Within DFT-r2SCAN, Sr2IrCuN2 (space group Pmmm) is found to have a volume of 18 Å³/atom.
Within PBE0, Ge2Sn2S3Se (space group R3m) (remark: doubtful: it relaxed to a cell whose proportions differ from the given one's by over 8%) is found to have a volume of 24 Å³/atom.
HfZrGe2As2 (space group P4mm) was studied in DFT-HSE06, where its volume equals 19 Å³/atom.
B3N2P (space group I-4m2) (at 10 GPa) was studied in DFT-r2SCAN, where its volume equals 7 Å³/atom.
Within r2SCAN+rVV10, Sc2PbTiO6 (space group R3) (+3.6% biaxial strain in the (0001) plane) is found to have a volume of 13 Å³/atom.
Within DFT-PBEsol, Ba2Ta2O7 (space group Cmcm) (at 20 GPa) is found to have a volume of 12 Å³/atom.
FrAu2CuSe2 (space group C2/m) was studied in r2SCAN+D3(BJ)-ATM+SOC, where its volume equals 31 Å³/atom.
KAg2InCl6 (space group R-3) was studied in DFT-r2SCAN, where its volume equals 29 Å³/atom.
Within PET-OMat-S (machine-learned potential), Nb3W2 (space group I4/mmm) is found to have a volume of 17 Å³/atom.
LaNi4Ge (space group Cmmm) was studied in HSE12s+SOC, where its volume equals 14 Å³/atom.
Within rVV10, Hf2ZrS4Te2 (space group P3m1) is found to have a volume of 26 Å³/atom.
WMoRu5Ir (space group Amm2) was studied in SevenNet-0 (machine-learned potential), where its volume equals 14 Å³/atom.
Within rSCAN, Ir3Ge (space group I4/mcm) is found to have a volume of 14 Å³/atom.
Within DFT-HSE06, Ge6SiC (space group P3m1) (-1.5% isotropic strain within the (0001) plane) is found to have a volume of 19 Å³/atom.
CsMgSbCl6 (space group P312) was studied in DFT-r2SCAN, where its volume equals 34 Å³/atom.
TaTe2H (space group R3m) was studied in PET-OMAD-S+D3(BJ) (machine-learned potential), where its volume equals 18 Å³/atom.
Within vdW-DF, rhombohedral perovskite LaCuO3 is found to have a volume of 12 Å³/atom. Experimentally, it has a volume of 11.54 Å³/atom (diffraction).
Within HSE06+D3(BJ), CuSiSO2 (space group Pmc21) (pressure: 4 GPa) (remark: doubtful: it relaxed to a cell whose proportions differ from the given one's by over 8%) is found to have a volume of 13 Å³/atom.
Within DFT-HSE06, SrLaPS (space group R3m) is found to have a volume of 28 Å³/atom.
CsAu3S2 (space group P-3m1) was studied in PBEsol+D3(BJ) (remark: doubtful: it relaxed to a cell whose proportions differ from the given one's by over 8%), where its volume equals 25 Å³/atom. When CsAu3S2 (P-3m1) is measured, the volume is 28.11 Å³/atom (diffraction).
Within WC, MgHf3P4 (space group Pm-3m) is found to have a volume of 18 Å³/atom.